According to PBEsol, Br1 Cl5 Cs2 Pb1 (I4mm) has a V/N of 32.1 Å³ per atom. At the MACE-MPA-0 (machine-learned potential) level, Cu1 In1 Pd2 (P4/mmm) shows a V/N of 15.8 Å³ per atom. At the r2SCAN+rVV10 level, hexagonal SrNiO3 (P63/mmc) shows a V/N of 11.7 Å³ per atom. At the r2SCAN level, Nb1 Sb1 Ti1 (I4mm) shows a V/N of 18.6 Å³ per atom. According to sX-LDA, Ir1 Si2 (Fm-3m) has a V/N of 14.7 Å³ per atom. According to r2SCAN, C3 Sb1 Ti4 (R-3m) has a V/N of 12.6 Å³ per atom. According to SevenNet-0 (machine-learned potential), Al2 B6 N5 P3 (P3m1) (-1% uniaxial strain along [1-100]) has a V/N of 9.2 Å³ per atom. According to r2SCAN+rVV10+SOC, ScInS2 (P63/mmc) (+0.5% biaxial strain in the (10-10) plane) has a V/N of 22.3 Å³ per atom. According to MACE-MPA-0 (machine-learned potential), hexagonal FeGe (P6/mmm) (+2.4% uniaxial strain along [11-20]) has a V/N of 14.4 Å³ per atom. As measured, unstrained FeGe (P213) has a volume of 12.89 Å³/atom (diffraction). According to r2SCAN, Al2 O6 Sc1 Y1 (P-3m1) has a V/N of 11.1 Å³ per atom. At the BEEF-vdW level, Al1 O3 Ti1 (Pnma) (+4.5% biaxial strain in the (001) plane) shows a V/N of 10.0 Å³ per atom. According to r2SCAN, Lu2 O1 S2 (P21/c) (at 2.5 GPa) has a V/N of 17.8 Å³ per atom.